Mg5Se4S in Immm, temperature: 300 / HSE06 / phonon thermal conductivity along c at room temperature from Boltzmann transport calculations with the HSE06 hybrid functional: 4.72 W/mK
Se2 Tl1 Y1 in R-3m, No. 166, temperature: 300 / HSE06 / phonon thermal conductivity along c at room temperature from Boltzmann transport calculations with the HSE06 hybrid functional: 0.76 W/mK
La4 O4 S1 Se2 in Amm2, No. 38, temperature: 300 / HSE06 / phonon thermal conductivity along c at room temperature from Boltzmann transport calculations with the HSE06 hybrid functional: 2.03 W/mK
Mg2ZnS3 in Cc, temperature: 300 / HSE06 / phonon thermal conductivity along c at room temperature from Boltzmann transport calculations with the HSE06 hybrid functional: 13.71 W/mK
Al1 Ga2 N3 in Cmc21, No. 36, temperature: 300 / HSE06 / phonon thermal conductivity along c at room temperature from Boltzmann transport calculations with the HSE06 hybrid functional: 125.81 W/mK / HSE06 gain in phonon thermal conductivity at room temperature on removing isotope scattering: 6.0 %
O5 Te2 in P21, No. 4, temperature: 300 / HSE06 / phonon thermal conductivity along c at room temperature from Boltzmann transport calculations with the HSE06 hybrid functional: 3.11 W/mK
Sc2 Te3 in R-3c, No. 167, temperature: 300 / HSE06 / phonon thermal conductivity along c at room temperature from Boltzmann transport calculations with the HSE06 hybrid functional: 5.24 W/mK
NdCuOTe in P4/nmm, temperature: 300 / HSE06 / phonon thermal conductivity along c at room temperature from Boltzmann transport calculations with the HSE06 hybrid functional: 0.75 W/mK
chalcopyrite CuAlS2, temperature: 300 / HSE06 / phonon thermal conductivity along c at room temperature from Boltzmann transport calculations with the HSE06 hybrid functional: 6.00 W/mK
O3-NaScO2 in R-3m, No. 166, temperature: 300 / HSE06 / phonon thermal conductivity along c at room temperature from Boltzmann transport calculations with the HSE06 hybrid functional: 6.59 W/mK
MgZn4O5 in Cmc21, temperature: 300 / HSE06 / phonon thermal conductivity along c at room temperature from Boltzmann transport calculations with the HSE06 hybrid functional: 32.35 W/mK
As4 Ca1 Ga2 Sn1 in I-42m, No. 121, temperature: 300 / HSE06 / phonon thermal conductivity along c at room temperature from Boltzmann transport calculations with the HSE06 hybrid functional: 2.96 W/mK
In6 O12 W1 in R-3, No. 148, temperature: 300 / HSE06 / phonon thermal conductivity along c at room temperature from Boltzmann transport calculations with the HSE06 hybrid functional: 3.46 W/mK
Ge1 O6 Sr1 Te1 in P312, No. 149, temperature: 300 / HSE06 / phonon thermal conductivity along c at room temperature from Boltzmann transport calculations with the HSE06 hybrid functional: 5.50 W/mK
Na5 O5 V1 in Pbcm, No. 57, temperature: 300 / HSE06 / phonon thermal conductivity along c at room temperature from Boltzmann transport calculations with the HSE06 hybrid functional: 1.99 W/mK
β-Ga2Se3, temperature: 300 / HSE06 / phonon thermal conductivity along c at room temperature from Boltzmann transport calculations with the HSE06 hybrid functional: 6.03 W/mK [experimental value: Ga2Se3 (defect zinc blende, F-43m): thermal conductivity 0.51 W/(m K) (lattice part)]
pseudobrookite Sc2TiO5, temperature: 300 / HSE06 / phonon thermal conductivity along c at room temperature from Boltzmann transport calculations with the HSE06 hybrid functional: 9.78 W/mK
O7 Sc2 Si2 in P21/c, No. 14, temperature: 300 / HSE06 / phonon thermal conductivity along c at room temperature from Boltzmann transport calculations with the HSE06 hybrid functional: 8.04 W/mK [experimental value: O7 Sc2 Si2 (C2/m): thermal conductivity 9.3 W/(m K) (polycrystal, 295 K, steady-state thermoreflectance)]
Al1 S6 Tb3 in Cmc21, No. 36, temperature: 300 / HSE06 / phonon thermal conductivity along c at room temperature from Boltzmann transport calculations with the HSE06 hybrid functional: 3.53 W/mK
As1 K1 Sn1 in P63mc, No. 186, temperature: 300 / HSE06 / phonon thermal conductivity along c at room temperature from Boltzmann transport calculations with the HSE06 hybrid functional: 1.62 W/mK
Be1 Li2 S4 Si1 in Pc, No. 7, temperature: 300 / HSE06 / phonon thermal conductivity along c at room temperature from Boltzmann transport calculations with the HSE06 hybrid functional: 13.83 W/mK
Ga1 Mg1 O12 P3 Ti1 in R3c, No. 161, temperature: 300 / HSE06 / phonon thermal conductivity along c at room temperature from Boltzmann transport calculations with the HSE06 hybrid functional: 3.31 W/mK
alpha-AgGaO2, temperature: 300 / HSE06 / phonon thermal conductivity along c at room temperature from Boltzmann transport calculations with the HSE06 hybrid functional: 28.98 W/mK
Cd1 Cu2 Ge1 S3 Se1 in Cm, No. 8, temperature: 300 / HSE06 / phonon thermal conductivity along c at room temperature from Boltzmann transport calculations with the HSE06 hybrid functional: 4.18 W/mK
Al1 Sb1 Te1 Zn1 in Pmn21, No. 31, temperature: 300 / HSE06 / phonon thermal conductivity along c at room temperature from Boltzmann transport calculations with the HSE06 hybrid functional: 13.78 W/mK
Ga1 H5 Sr1 in Pnma, No. 62, temperature: 300 / HSE06 / phonon thermal conductivity along c at room temperature from Boltzmann transport calculations with the HSE06 hybrid functional: 1.11 W/mK
B1 Cu2 Ga1 Se4 in I-4, No. 82, temperature: 300 / HSE06 / phonon thermal conductivity along c at room temperature from Boltzmann transport calculations with the HSE06 hybrid functional: 5.13 W/mK
Zn2PN3 in Cmc21, temperature: 300 / HSE06 / phonon thermal conductivity along c at room temperature from Boltzmann transport calculations with the HSE06 hybrid functional: 32.44 W/mK
Ba2Ag2Te3 in C2/m, temperature: 300 / HSE06 / phonon thermal conductivity along c at room temperature from Boltzmann transport calculations with the HSE06 hybrid functional: 0.47 W/mK
Cu2ZnSnTe3Se in Cm, temperature: 300 / HSE06 / phonon thermal conductivity along c at room temperature from Boltzmann transport calculations with the HSE06 hybrid functional: 6.14 W/mK
powellite (CaMoO4), temperature: 300 / HSE06 / phonon thermal conductivity along c at room temperature from Boltzmann transport calculations with the HSE06 hybrid functional: 2.68 W/mK [experimental value: thermal conductivity 3.8 W/(m K) (tetragonal, along c, 300 K)]
O9 Sb4 Zn1 in P2/c, No. 13, temperature: 300 / HSE06 / phonon thermal conductivity along c at room temperature from Boltzmann transport calculations with the HSE06 hybrid functional: 4.30 W/mK